DFT results

PET-OMAD-S (machine-learned potential) predicts that MgAuAl (Cmcm) has a volume per atom of 17.9 Å3/atom.

r2SCAN meta-GGA predicts that Cs2PdH4 (P42/mnm) ([001] axis strained uniaxially by +3.6%) has a volume per atom of 24.9 Å3/atom.

optB88-vdW gives Rb2CdGeSe4 (I-42m) a volume per atom of 29.7 Å3/atom.

MACE-MPA-0 (machine-learned potential) predicts that Ba2VO4 (I4/mmm) (+3% equibiaxial strain in (100)) has a volume per atom of 16.3 Å3/atom.

DFT-LDA predicts that In2Al2N3Sb (Pm) (+3% equibiaxial strain in (100)) has a volume per atom of 16.8 Å3/atom.

HSE06 hybrid DFT gives AgCuAl2S4 (I-42m) a volume per atom of 19.9 Å3/atom.

r2SCAN+rVV10 gives Zr4C2SbP (P-6m2) a volume per atom of 16.8 Å3/atom.

PET-OMAD-S (machine-learned potential) predicts that In2Al4P3As3 (P3m1) (-1% biaxial strain in the (0001) plane) has a volume per atom of 22.9 Å3/atom.

HSE06+D3(BJ) gives SiP (P63/mmc) a volume per atom of 14.3 Å3/atom. When SiP (Cmc21) is measured, the volume is 20.64 Å³/atom (293 K, diffraction).

r2SCAN+rVV10 predicts that WS2 (R-3m) has a volume per atom of 18.0 Å3/atom. Experimentally, WS2 (R3m) has a volume of 17.74 Å³/atom (diffraction).

HSE06 hybrid DFT predicts that La10PN (P2/m) has a volume per atom of 35.1 Å3/atom.

DFT (PBEsol) predicts that CaY2SnO6 (R3) (+3% equibiaxial strain in (10-10)) has a volume per atom of 14.2 Å3/atom.

rev-vdW-DF2 gives MgGeN2 (R3m) a volume per atom of 12.1 Å3/atom.

DFT (PBEsol) gives Rh3Ga (Fmmm) a volume per atom of 13.6 Å3/atom.

r2SCAN+D3(BJ)-ATM predicts that Zr3PdZn2 (P4/mmm) has a volume per atom of 18.2 Å3/atom.

r2SCAN meta-GGA gives MgPtPd2 (P4/mmm) (-1% equibiaxial strain in (001)) a volume per atom of 15.1 Å3/atom.

DFT-LDA gives ordered InP0.4As0.2Sb0.4 (R3m) a volume per atom of 28.9 Å3/atom.

r2SCAN meta-GGA predicts that ordered In0.5Al0.5Sb (P-4m2) has a volume per atom of 32.2 Å3/atom.

PET-OMAD-S (machine-learned potential) gives Ti3AlN (Pm-3m) a volume per atom of 13.6 Å3/atom.

DFT (PBEsol) gives V3B4 (Immm) ([100] axis strained uniaxially by -2%) a volume per atom of 8.2 Å3/atom. Experiment gives unstrained V3B4 (Immm) a volume of 8.52 Å³/atom (diffraction).

PET-OMAD-S (machine-learned potential) predicts that ordered Sc0.5In0.25Al0.25N (P2/m) has a volume per atom of 10.8 Å3/atom.

CHGNet 0.3.0+D3(BJ) (machine-learned potential) gives ordered Ga2Te1.5Se1.5 (P1) (at a pressure of 4 GPa) a volume per atom of 24.3 Å3/atom.

MACE-MPA-0 (machine-learned potential) predicts that ordered YPd2Al0.5Ga1.5 (Amm2) has a volume per atom of 18.8 Å3/atom.

rVV10 gives ordered Hf0.75Zr0.25Se2 (P-3m1) (at a pressure of 4 GPa) a volume per atom of 23.7 Å3/atom.